DFT results

DFT-HSE06 predicts that dimagnesium silicide (Mg2Si) (Fm-3m, no. 225) has a calculated lowest direct band-gap energy E_dir of 2.623 eV. As measured, it has a smallest direct gap of 2.17 eV.

DFT-HSE06 gives Ba3SrNb2O9 (P-3m1, no. 164) (+6.75% shear strain between [0001] and [11-20]) a calculated lowest direct band-gap energy E_dir of 4.348 eV.

PET-OMat-S (machine-learned potential) gives InCu2Sn4 (R-3m, no. 166) a Voigt–Reuss–Hill shear modulus of 11.36 GPa, an aggregate Young's modulus Y (VRH) of 31.81 GPa, a C11 of 73.67 GPa, a C12 of 47.84 GPa, a C13 of 44.21 GPa and a C33 of 61.56 GPa.

DFT-PBEsol predicts that La2CoO4 (Cmce) (spins alternating (001) planes) has a ρ_calc of 7.378 g/cm³ and an average nearest-neighbor distance ⟨d_NN⟩ of 2.136 Å.

r2SCAN+D3(BJ) predicts that CBrN (R3m) (remark: doubtful) has a conduction-band effective mass of 1.18 m0.

r2SCAN+rVV10 gives molybdenum iron boride (Mo2FeB2) (P4/mbm, no. 127) (+2.4% biaxial strain in the (110) plane) a density of electronic states g(E) within roughly 0.2 eV on either side of the Fermi level of 0.483 states/eV per atom, a degree of spin polarisation around E_F of 11.24 %, a maximum site-projected spin moment of 2.310 Bohr magnetons, a strain energy per atom of 21.39 meV atom⁻¹ and an average in-plane normal stress (+ tensile, − compressive) of 13.27 GPa.

DFT-PBEsol gives YSc2AlN4 (C2/m, no. 12) (+1% biaxial strain in the (010) plane) a strain energy per atom of 2.897 meV atom⁻¹ and an average in-plane normal stress (+ tensile, − compressive) of 4.205 GPa.

DFT-PBEsol gives Y2ScMo9 (R-3m) a mean atomic volume of 18 A^3/atom.

DFT-PBEsol gives TiCoFe4 (F-43m, no. 216) a net magnetization of 1.3 μB/atom.

DFT-PBEsol predicts that Ta3W2Mo3 (Imm2) (-0.5% biaxial strain in the (010) plane) has a mean atomic volume of 16 A^3/atom.

DFT-PBEsol predicts that LuVO3 perovskite (at 15 GPa) has a mean atomic volume of 10 A^3/atom.

PBEsol+D3(BJ) predicts that NpSi3 (P4/mmm, no. 123) has a density of electronic states g(E) within roughly 0.4 eV on either side of the Fermi level of 1.095 states/eV per atom and a maximum site-projected spin moment of 1.851 Bohr magnetons.

DFT-PBEsol predicts that TaRu2RhAl2 (P4mm) has a mean atomic volume of 14 A^3/atom.

vdW-DF2 gives ScZrBi (I4/mmm, no. 139) (-3% biaxial strain in the (110) plane) a density of electronic states g(E) within roughly 0.2 eV on either side of the Fermi level of 1.254 states/eV per atom, a strain energy per atom of 19.96 meV atom⁻¹ and an average in-plane normal stress (+ tensile, − compressive) of -4.303 GPa.

PET-MAD-S 1.6 (machine-learned potential) predicts that Pb5SSe4 (C2/m, no. 12) has a Voigt–Reuss–Hill shear modulus of 23.08 GPa, an aggregate Young's modulus Y (VRH) of 59.87 GPa, a ν_VRH of 0.297, a v_L (polycrystal) of 3.176 km s⁻¹, a shear sound speed (polycrystalline) of 1.706 km s⁻¹ and a θ_D^el of 184.6 K.

DFT-HSE06 gives ZnRhF6 (R-3, no. 148) a maximum site-projected spin moment of 0.797 Bohr magnetons.

SevenNet-l3i5 (machine-learned potential) gives Ag6GeSO8 (I4_1/amd, no. 141) a mean atomic volume of 15 A^3/atom. As measured, Ag6GeSO8 (I41/amd) has a volume of 14.42 Å³/atom (diffraction).

MS-PBEl gives hafnium(IV) oxide (HfO2) (Pbcn, no. 60) a mean atomic volume of 12 A^3/atom. Experiment gives HfO2 (P21/c) a volume of 11.53 Å³/atom (diffraction).

MS1 gives ThSnTe3 (P2_1/m, no. 11) a calculated bandgap of 0.7 eV.

DFT (LDA) gives CuPbF6 (P3, no. 143) a density of electronic states g(E) within roughly 0.4 eV on either side of the Fermi level of 0.466 states/eV per atom and a maximum site-projected spin moment of 0.003 Bohr magnetons.

DFT-r2SCAN gives MgZrPd2 (P4/mmm) a mean atomic volume of 17 A^3/atom.

AM05 gives Mn6PtPd (Fm-3m, no. 225) a density of electronic states g(E) within roughly 0.2 eV on either side of the Fermi level of 1.372 states/eV per atom, a degree of spin polarisation around E_F of 11.76 % and a maximum site-projected spin moment of 0.378 Bohr magnetons.

MACE-MPA-0 (machine-learned potential) predicts that Hf4Ru3Zn (P4/mmm) (at 4 GPa) has a mean atomic volume of 17 A^3/atom.

SCAN+rVV10 predicts that HfTi2SnS8 (P3m1) (at 1 GPa) has a conduction-band effective mass of 1.00 m0.